Simulation summary

Sb4SSe5, sheet / DFT-HSE06 / E_vac − E_CBM: 4.73 eV
wurtzite GaN(10-10) surface (P6₃mc, hexagonal), t_film = 5.6 Å / DFT (LDA) / E_vac − E_CBM: 4.30 eV; vs expt.: electron affinity 4.06 eV ((10-10) face, scanning tunnelling spectroscopy in vacuum)
MgCdZn3Se5 (R3m), (11-20) surface, 8.2 Å film / DFT-HSE06 / E_vac − E_CBM: 3.49 eV
SrCaPBr(110) surface (P4/mmm, tetragonal), t_film = 9.2 Å / DFT-PBEsol / E_vac − E_CBM: 2.80 eV